{"formula": "Ge₄STe₃", "sg": "R3m", "xc": "SevenNet-0 (machine-learned potential)", "GH [GPa]": 11.26, "aggregate Young's modulus Y (VRH) [GPa]": 28.82, "c11 [GPa]": 64.45, "c12 [GPa]": 21.93, "c13 [GPa]": 17.83, "c33 [GPa]": 15.10}
{"formula": "C₆Cl₂N₄S₂", "sg": "P2₁/c", "case": "under 6 GPa pressure", "xc": "r2SCAN+D3(BJ)", "directional harmonic mean hole mass ⟨1/mh*⟩⁻¹ [m₀]": 2.297}
{"formula": "CSi₇", "sg": "Pm", "case": "(100)-plane biaxial strain: +3%, cell clamped out of plane", "xc": "r2SCAN meta-GGA", "average distance from each atom to its closest neighbor [angstrom]": 2.171, "min. Si–1NN distance [angstrom]": 1.959, "maximum first-shell Si–neighbour separation r_max [angstrom]": 2.514}
{"formula": "CuHfPb", "sg": "P6₃/mmc", "case": "keeping the HfCuSn lattice", "xc": "rVV10", "calculated E_gap [eV]": 0.00}
{"formula": "Sr2PtAl", "sg": "R3m", "xc": "TPSS", "density of states N(E) averaged over approximately EF ± 0.2 eV [states/eV per atom]": 0.817, "mean Fermi speed [10⁵ m/s]": 4.188}
{"formula": "Ba₃C₃N₃Rh", "sg": "P6₃/m", "xc": "PET-OMat-S (machine-learned potential)", "average volume per atom [A^3/atom]": 22.3}
{"formula": "Al₃N₄Sc", "sg": "R3m", "case": "(112̄0) biaxial strain, ε = -0.75%", "xc": "DFT-LDA", "calculated E_gap [eV]": 2.93}
{"formula": "Nb₃Si₂Sn₂Ti", "sg": "P6̄m2", "xc": "HSE06 hybrid DFT", "remark": "doubtful: it includes the strain energy of another functional's geometry", "ΔHf [eV/atom]": -0.32}
{"formula": "Rb₃TaTe₄", "sg": "I4̄3m", "xc": "MS1", "directional harmonic mean hole mass ⟨1/mh*⟩⁻¹ [m₀]": 0.948}
{"formula": "Sb₂SiZr₆", "sg": "P6̄2m", "xc": "DFT (PBEsol)", "ΔHf [eV/atom]": -0.79}
{"formula": "LiGaTe2", "sg": "I4/mcm", "measured": "LiGaTe2 (I-42d): highest zone-centre phonon 340 cm⁻¹ (Raman and infrared spectra)", "xc": "vdW-DF-cx", "remark": "without LO-TO splitting", "highest phonon wavenumber at q = 0 (without LO–TO splitting) [cm-1]": 239}
{"formula": "Cs4RbKBi2", "sg": "P-62m", "xc": "HSE06 hybrid DFT", "lattice constant a [angstrom]": 11.23, "cell length c [angstrom]": 12.17, "mass per unit volume [g/cm³]": 4.025, "average distance from each atom to its closest neighbor [angstrom]": 3.884}